Computed values

Compound & Space group & System & Theory & Remark & Result & experiment \\
\hline
TiAl3-type TaPd$_{3}$ & - & Lu replacing Pd (site 1 of 2), 1 out of 27 & PBEsol & - & substitution energy E$_{sub}$ 1.21 eV & - \\
YbFe2Ge2 & I4/mmm & - & HISS & doubtful: the result may owe much to the strain of another method's geometry & net magnetic moment μ 1.07 μ_B/atom & - \\
BaAu$_{2}$Si & I4$_{1}$/amd & (110)-oriented surface, 3.8 Å thick layer & r2SCAN & - & calculated band-gap energy 0.24 eV & - \\
CsInBr$_{3}$ & P$\bar{1}$ & (010)-oriented surface, 22.5 Å thick layer & MS1 & - & calculated minimum vertical band gap 3.088 eV & - \\
La$_{3}$Co$_{2}$Sn$_{7}$ & P2/m & neutral Sn on the Co site, supercell size: 24 atoms, reference: pure elements & LDA & doubtful: it includes the strain energy of another functional's geometry & defect formation energy 1.15 eV & - \\
PdSeI$_{2}$ & P$\bar{1}$ & - & HSE06 & - & calculated minimum vertical band gap 0.987 eV & - \\
K2NiF4-type calcium orthogermanate & - & - & r2SCAN & - & average volume per atom 11.7 Å^3/atom & Ca2GeO4 (Pnma): volume 14.46 Å³/atom (295 K, diffraction) \\
Sn$_{6}$GeO$_{8}$ & P6$_{3}$mc & neutral vacant O site (site 3 of 4), supercell size: 30 atoms, reference: pure elements & PBEsol & - & defect formation energy 3.56 eV & - \\